CsK₂TlCl₄ [P2/m] | HISS | volume: 34.7 Å³ per atom
MgMnNi4Au2N2 [I4/mmm] | r2SCAN+rVV10 (remark: not the ground state) | volume: 11.6 Å³ per atom
Pb₂Si₅C [Cmm2] | LAK | volume: 22.3 Å³ per atom
Al₂Se₂Te [I4₁md], pressure: 4 GPa | PET-OMat-S (machine-learned potential) | volume: 25.8 Å³ per atom
ordered In₀.₅Al₀.₅P [Pmmn] | r2SCAN | volume: 18.5 Å³ per atom
Hg₂Zn₄S₅Se [R3m], +2% (0001) biaxial strain | PBEsol | volume: 22.2 Å³ per atom
NaLiMg₂B₂N₄ [C222] | BLYP | volume: 14.1 Å³ per atom
Ag₂In₄Ni₂BiSb₃ [C2] | r2SCAN | volume: 22.1 Å³ per atom
Cu₂HgGeS₂Te₂ [C2] | HSE06 | volume: 24.2 Å³ per atom
HgGaAlS₃Se [P1], -1% (010) biaxial strain | LDA | volume: 21.9 Å³ per atom
Sn₃BiSbSe₆ [P312] | r2SCAN | volume: 29.4 Å³ per atom
ZnTiPt₆ [P4/mmm] | r2SCAN | volume: 14.9 Å³ per atom
Rh₃Zn [P4/mmm] | HSE06 | volume: 13.5 Å³ per atom
Ta₂WGe₂Si₄ [C222] | BEEF-vdW | volume: 14.9 Å³ per atom
Na2CaCl4 [Cmmm] | r2SCAN | volume: 26.0 Å³ per atom
PdCu₂ [C2/m], pressure: 2 GPa | HSE06 | volume: 12.9 Å³ per atom
ZrAgAl [Amm2] | PBEsol (remark: doubtful: it relaxed to a cell whose proportions differ from the given one's by over 8%) | volume: 18.2 Å³ per atom
Mg2Sc6N [Fm-3m] | PET-OMAD-S (machine-learned potential) | volume: 20.6 Å³ per atom
SrCd₂N₂ [P-3m1] | PET-OMAD-S (machine-learned potential) | volume: 16.2 Å³ per atom
cadmium(II) oxide [R3m] | r2SCAN | volume: 16.3 Å³ per atom [observed: CdO (Fm-3m): volume = 12.94 Å³/atom (diffraction)]
zinc-blende ZnTe | r2SCAN | volume: 28.5 Å³ per atom [observed: volume = 28.22 Å³/atom (diffraction)]
Ca₂MgSe₃ [Immm] | PET-MAD-S 1.6 (machine-learned potential) | volume: 24.3 Å³ per atom
V₂Ga [I4/mmm] | PET-OMAD-S (machine-learned potential) | volume: 13.5 Å³ per atom
Ca₃Cd₂P₄ [C2/m] | PET-OMat-S (machine-learned potential) | volume: 22.6 Å³ per atom
Co₂SnGe₂ [P-3m1] | LDA | volume: 14.6 Å³ per atom
MgZn₃SSe₃ [Cm] | HSE06 | volume: 23.1 Å³ per atom
Li₂LaYTe₄ [P2/m] | LDA | volume: 27.9 Å³ per atom
BaZrO3 [P63/mmc] | HSE06 | volume: 15.3 Å³ per atom [observed: BaZrO3 (Pm-3m): volume = 14.73 Å³/atom (diffraction)]
Ga5AlP4As2 [P3m1], +1% uniaxial strain along [11-20] | r2SCAN | volume: 21.5 Å³ per atom
Cs₄TlF₅ [I4] | r2SCAN | volume: 26.0 Å³ per atom
Ir₃Ga₂Al [P4/mmm], +1.5% (001) biaxial strain | LDA | volume: 13.7 Å³ per atom
Cu₃In₂RhO₆ [C2/m] | PBEsol | volume: 13.0 Å³ per atom